Simulation summary

When Sr4SiI4 in C2/m, #12 is calculated with HSE06, on r2SCAN+rVV10's cells, the pressure coefficient dE_g/dp of the HSE06 bandgap is -172 meV per GPa and the HSE06 bandgap deformation potential dE_g/dlnV is 3.02 eV.
We ran HSE06 on Ca4TeSeS2 in R-3m, #166 and found that its calculated Eg (direct) is 2.98 eV.
We ran LDA against the same mixture on NaLi2AlF6 in Pc (compare: mixture) and found that its E(compound) − E(competing-phase mixture) in DFT-LDA is 24 meV/atom.
When GaCo4S8 in F-43m, #216 is calculated with r2SCAN, the enthalpy of formation is -0.52 eV atom⁻¹.
When Sr6N3ICl2 in P-3m1, #164 is calculated with r2SCAN, the cell volume per atom is 24.4 Å³ per atom.
When Cs3NiO6 in P-1, #2 is calculated with r2SCAN+U, the volumetric mass density is 4.06 g/cc and the energy relative to competing phases is 23 meV/atom.
When LiMn2P2O8 in P1, #1 is calculated with r2SCAN, the enthalpy of formation is -2.35 eV atom⁻¹.
We ran r2SCAN+rVV10 on TcCl4 in I4/mmm, #139 and found that its maximum local magnetic moment is 2.01 μB, its magnetization is 0.30 T, its magnitude of the spin polarization at the Fermi level is 96 % and its magnetic energy difference ΔE = E_other − EFM (lowest-energy other order) is 12.9 meV per magnetic atom.
When U4P5S3 in I4mm, #107 is calculated with r2SCAN, the cell volume per atom is 20.1 Å³ per atom.
We ran r2SCAN on NaMnIO6 in R-3 and found that its cell volume per atom is 13.3 Å³ per atom.
When Lu2Ge2O7 in C2/m is calculated with PBEsol, the net spin moment is 0.00 μ_B/atom.
When HgZnPo2 in I-42d is calculated with r2SCAN+rVV10, the G-modulus is 14 GPa and the modulus of elasticity is 39 GPa.
When UYAs2 in R-3m, #166 is calculated with r2SCAN, the cell volume per atom is 25.1 Å³ per atom.
In experiments on IrGa (Pm-3m), the volume is 13.55 Å³/atom (diffraction). We ran r2SCAN on CsCl-type IrGa in Pm-3m and found that its cell volume per atom is 13.9 Å³ per atom.
When InRhCa in Pnma, #62 is calculated with PBE, the cell volume per atom is 22.4 Å³ per atom.
When CrMnNaBr6 in R3, #146 is calculated with r2SCAN+U, the cell volume per atom is 27.1 Å³ per atom.
When Co2CaO4 in I-4, #82 is calculated with PBE, the maximum local magnetic moment is 2.29 μB, the magnetization is 0.17 T, the magnitude of the spin polarization at the Fermi level is 15 % and the magnetic energy difference ΔE = E_other − EFM (lowest-energy other order) is -87 meV per magnetic atom.
When ScCuK2Br6 in P2_1/c, #14 (spin-paired calculation) is calculated with r2SCAN+rVV10, the cell volume per atom is 27.9 Å³ per atom.
When U2O2Se in P-3m1, #164 is calculated with r2SCAN, the net spin moment is 0.00 μ_B/atom.
When Al6Zn3Ag3Zr4 in R32, #155 (spin-paired calculation) is calculated with r2SCAN, the volumetric mass density is 6.27 g/cc, the cohesive energy of the solid is 3.95 eV atom⁻¹ and the density of states at the Fermi level is 0.43 per eV per atom.
We ran r2SCAN on IrTa3 in Pm-3n, #223 and found that its G-modulus is 136 GPa and its modulus of elasticity is 348 GPa.
We ran r2SCAN+rVV10 on Cu3HgO6H6Cl2 in R-3m, #166 and found that its maximum local magnetic moment is 0.68 μB, its magnetization is 0.00 T and its magnetic energy difference ΔE = E_other − EFM (lowest-energy other order) is -33 meV per magnetic atom.
We ran r2SCAN+rVV10 on Li2MgPd3In2 in Pmmm (no spin) and found that its enthalpy of formation is -0.56 eV atom⁻¹.
When Ir3Y in Pm-3m, #221 is calculated with PBE, the net spin moment is 0.00 μ_B/atom.
We ran r2SCAN on In2BaTe4 in Cccm, #66 and found that its enthalpy of formation is -0.98 eV atom⁻¹.
We ran r2SCAN on Mn2LaF7 in I4/mmm, #139 and found that its maximum local magnetic moment is 4.39 μB, its magnetization is 0.00 T and its magnetic energy difference ΔE = E_other − EFM (lowest-energy other order) is -11 meV per magnetic atom.
When Ga2AsP in P3m1 is calculated with r2SCAN with spin-orbit coupling, the valley splitting Δv of the valence band edge at the r²SCAN level is 0.000 meV.
As measured, Mn3TeO6 (R-3) has a density of 5.31 g/cm³ (Mg3TeO6 type, X-ray density). We ran r2SCAN+U+rVV10 on Mn3TeO6 in R-3, #148 and found that its volumetric mass density is 5.34 g/cc.
When AuCs3Ge4 in Pmmn, #59 is calculated with r2SCAN+rVV10, the volumetric mass density is 5.18 g/cc, the energy relative to competing phases is -48 meV/atom and the cohesive energy of the solid is 3.14 eV atom⁻¹.
We ran r2SCAN+U on CoCa2SiO6 in P2_1/c, #14 and found that its volumetric mass density is 4.53 g/cc and its energy relative to competing phases is 191 meV/atom.
When AlB2-type LuB2 in P6/mmm, #191 is calculated with r2SCAN, the G-modulus is 185.1 GPa and the modulus of elasticity is 415 GPa.
We ran r2SCAN on Ba2SiTe4 in P2_1/m, #11 and found that its net spin moment is 0.00 μ_B/atom.